Calculations on B4Be4Na2O11 (P1, triclinic) with HSE yield an enthalpy of formation of -2.60 eV/atom.
With GGA-PBE, we obtain for NiAs-type PtSn an enthalpy of formation of -0.57 eV/atom. Experimentally, it has a formation enthalpy of -117.2 kJ/mol (298 K, direct calorimetry).